Computed values

* BaCaSn₃ [#131]: DFT-r2SCAN mean atomic volume 33.0 Å³ per atom; vs lab value: BaCaSn3 (Cmce): volume 32.46 Å³/atom (293 K, diffraction)
* RhSi₃P₃ [#1]: DFT-r2SCAN mean atomic volume 16.6 Å³ per atom
* Co₂ClF₃ [#12]: r²SCAN+U+rVV10 mean atomic volume 15.5 Å³ per atom
* Tl₂SbBr₅ [#5]: r²SCAN+rVV10 mean atomic volume 39.1 Å³ per atom
* ZrTa₂Nb₂ [#166]: DFT-r2SCAN mean atomic volume 18.9 Å³ per atom
* Ca₆Zn₅In [#65]: DFT-r2SCAN mean atomic volume 25.1 Å³ per atom
* Li₂MnCrO₄ [#15]: r²SCAN+U mean atomic volume 8.9 Å³ per atom
* CaMgPtIn [#36]: DFT-r2SCAN mean atomic volume 22.4 Å³ per atom
* NaLiS [#62]: DFT-r2SCAN mean atomic volume 17.0 Å³ per atom
* Rh₆SnSb [#225]: DFT-r2SCAN mean atomic volume 15.1 Å³ per atom
* Ba2As6O11 [P1]: DFT-r2SCAN mean atomic volume 16.9 Å³ per atom
* Ca₂MgAg₃Al₄ [#115]: DFT-r2SCAN mean atomic volume 21.2 Å³ per atom